Calculated properties

According to DFT-HSE06, monoclinic Na2LaAcS4 (space group P2/m, #10) has a computed band gap of 3.42 eV.

According to DFT-HSE06, triclinic C24H12Cl4N4O2S8 (space group P-1, #2) has a computed band gap of 0.00 eV.

At the GW (G0W0 from r²SCAN) level, rhombohedral GaAlO3 (space group R32, #155) shows a computed band gap of 7.06 eV. As measured, GaAlO3 (alloy, R-3c) has a band gap of 6.45 eV (film, XPS energy-loss onset).

At the DFT-HSE06 level, Sr3AsBrCl2 (space group P4/mmm) shows a computed band gap of 2.25 eV.

At the DFT-HSE06 level, trigonal RbAgTiCl6 (space group P312, #149) shows a computed band gap of 2.50 eV.

At the DFT-HSE06 level, perovskite strontium tantalum oxynitride shows a computed band gap of 2.04 eV. Experiment gives it an optical gap of 2.1 eV (perovskite, powder, from absorption onset wavelength, diffuse reflectance).

At the DFT-HSE06 level, orthorhombic Ag2CrF5 (space group Immm, #71) shows a computed band gap of 3.42 eV.

At the DFT-HSE06 level, orthorhombic Y4CrOS6 (space group Pmn21, #31) shows a computed band gap of 2.01 eV.

At the DFT-HSE06 level, orthorhombic LaSc2Te4 (space group Cmcm, #63) shows a computed band gap of 0.00 eV.

According to DFT-HSE06, AuSbO3 (space group C2/m) has a computed band gap of 0.51 eV.

According to DFT-HSE06, trigonal Er2CF2 (space group P-3m1, #164) (remark: 4f levels left out) has a computed band gap of 1.98 eV.

According to DFT-HSE06, orthorhombic Am3O4Br (space group Cmcm, #63) has a computed band gap of 2.58 eV.